Simulation summary

Within r²SCAN+rVV10, BaPb$_{4}$S$_{5}$ in I4/m is found to have an averaged effective mass of the heavier carrier type (electron or hole) of 0.48 m₀.
Within DFT (r2SCAN), LuPdAs in P-62m is found to have a theoretical density of 10.73 g/cm³, an energy relative to competing phases of 27 meV atom⁻¹, an atomisation energy per atom of 5.00 eV per atom and a DOS(E$_{F}$) of 0.11 per eV per atom.
F$_{3}$K$_{3}$O$_{4}$Ti$_{2}$ in Fmm2 was studied in r²SCAN+rVV10, where its lowest optical phonon frequency at Γ equals 82 1/cm and its highest optical phonon frequency for q → 0 including the nonanalytic term equals 819 1/cm.
Within hybrid DFT (HSE06), hexagonal MoTe$_{2}$ is found to have a theoretical smallest valence-to-conduction band separation at the same k-point of 1.41 eV. Experiment gives it a smallest direct gap of 1.06 eV (spectroscopic ellipsometry).